Simulation summary

HgIn2Te4 [Fmm2] by DFT-LDA → computed energy band gap 0.36 eV; vs experiment: HgIn2Te4 (phase not stated): band gap = 0.86 eV (298 K)
ZnWO4 [P2/c], +3% shear strain between [100] and [010] by GGA-PBE → strain energy per atom 0.554 meV atom⁻¹, tangential stress 0.524 GPa
CdZn3S4 [P3m1], +1.5% biaxial (10-10) strain at constant perpendicular cell length by Stillinger-Weber (force field) → strain energy per atom 5.065 meV atom⁻¹, average in-plane stress (tensile positive) 2.458 GPa
InGaN2 [P3m1], under uniaxial strain of -0.5% in the [11-20] direction by PBEsol+D3(BJ) → average volume per atom 13.3 Å³/atom
CsHSO4 [P21/c], -1.5% biaxial strain in the (100) plane, other dimensions held by GGA-PBE → conduction-band effective mass 0.50 m0
SrCaHf2O6 [Fm-3m] by PBE0 → computed E_g (direct) 6.062 eV
TaSbO5 [P2/m] by GGA-PBEsol → compression modulus 189 GPa
hexagonal La2O3 [P-3m1], +3% biaxial (0001) strain at constant perpendicular cell length by PET-OMat-S (machine-learned potential) → strain energy per atom 26.62 meV atom⁻¹, average in-plane stress (tensile positive) 7.954 GPa
NaBS2 [P21/c] by GGA-PBEsol → lowest zone-center optical phonon frequency (negative if imaginary) 14.55 1/cm
LuFe2Pb2 [I4/mmm] by GGA-PBE → density of states within about 0.2 eV of the Fermi energy 0.685 states/eV per atom, near-E_F spin polarization -9.67 %, largest atomic spin magnetic moment 2.447 Bohr magnetons
LaMn2Si2 [I4/mmm] by PET-OMat-S (machine-learned potential) → formation enthalpy -0.57 eV per atom
La3Ti2ScO9 [P4/mmm] by GGA-PBEsol → average volume per atom 12.3 Å³/atom
ZrSnH4 [R-3m] by MACE-MPA-0 (machine-learned potential) → average volume per atom 9.7 Å³/atom
HfPtS4 [P2/m] by DFT-LDA → average volume per atom 18.9 Å³/atom
AgCu2Ga [F-43m] by GGA-PBEsol → density of states within about 0.2 eV of the Fermi energy 0.268 states/eV per atom, average Fermi velocity 12.07 10⁵ m/s
PtSb [Fm-3m] by GGA-PBEsol → average volume per atom 20.4 Å³/atom; vs experiment: PtSb (P63/mmc): volume = 20.10 Å³/atom (diffraction)
omeiite (OsAs2) [Pnnm] by GGA-PBEsol (remark: without LO-TO splitting) → highest phonon wavenumber at q = 0 (without LO–TO splitting) 324 1/cm
β-Zn2V2O7, ε_biax = +2% in the (010) plane by GGA-PBEsol → conduction-band effective mass 1.30 m0
Ni4Si3Ge [Pm], ε_biax = -0.75% in the (001) plane by GGA-PBE → computed energy band gap 0.00 eV
InNi2Sb [P-6m2] by SevenNet-0 (machine-learned potential) → formation enthalpy -0.22 eV per atom
MnFe6Co [P4/mmm], 0% unlike-species pairs, P4/mmm ordering by GGA-PBE → average volume per atom 11.4 Å³/atom
La2SSe2 [P-6m2], -1.5% biaxial strain in the (10-10) plane, other dimensions held by GW (G0W0@PBE) → computed E_g (direct) 2.438 eV
alpha-Zn3P2 [P42/nmc], ε_biax = +1.5% in the (100) plane by GGA-PBEsol → cell length c 11.40 angstrom, calculated density 4.688 g/cm^3, avg. NN distance r_NN 2.352 angstrom, min. P–1NN distance 2.312 angstrom, longest P bond length in the first coordination shell 2.591 angstrom, strain perpendicular to the (100) plane -0.929 %; vs experiment: unstrained Zn3P2 (P42/nmc): density = 4.55 g/cm³ (288 to 298 K); unstrained Zn3P2 (tetragonal, P42/nmc): a = 8.097, c = 11.45 Å
Sc4AlInN6 [C2/m], under uniaxial strain of -1% in the [010] direction by PET-OMAD-S (machine-learned potential) → strain energy per atom 1.290 meV atom⁻¹, uniaxial stress σ (positive in tension) -3.758 GPa
rock-salt KBr [Fm-3m], at 2 GPa by GGA-PBE → directional harmonic mean hole mass ⟨1/m_h*⟩⁻¹ 1.185 m0
MgCoTe2 [P-4m2] by MACE-MPA-0 (machine-learned potential) (remark: not the ground state) → lowest zone-center optical phonon frequency (negative if imaginary) 66.26 1/cm
TaIrO4 [Pmn21] by SevenNet-0 (machine-learned potential) → average volume per atom 11.7 Å³/atom
NaCaIn3P4 [P-43m], on the lattice of NaSrIn3P4 by GGA-PBE (remark: without LO-TO splitting) → highest phonon wavenumber at q = 0 (without LO–TO splitting) 326 1/cm
As2O2Te [R3m] by GGA-PBE → conduction-band effective mass 0.24 m0
AuScO2 [R-3m] by PET-OMat-S (machine-learned potential) → lowest zone-center optical phonon frequency (negative if imaginary) 100.9 1/cm
Tl2SnTe3 [C2/m] by rev-vdW-DF2 → average volume per atom 35.5 Å³/atom
rock-salt SnP [Fm-3m] by r2SCAN+rVV10 → density of states within about 0.2 eV of the Fermi energy 0.314 states/eV per atom, average Fermi velocity 13.98 10⁵ m/s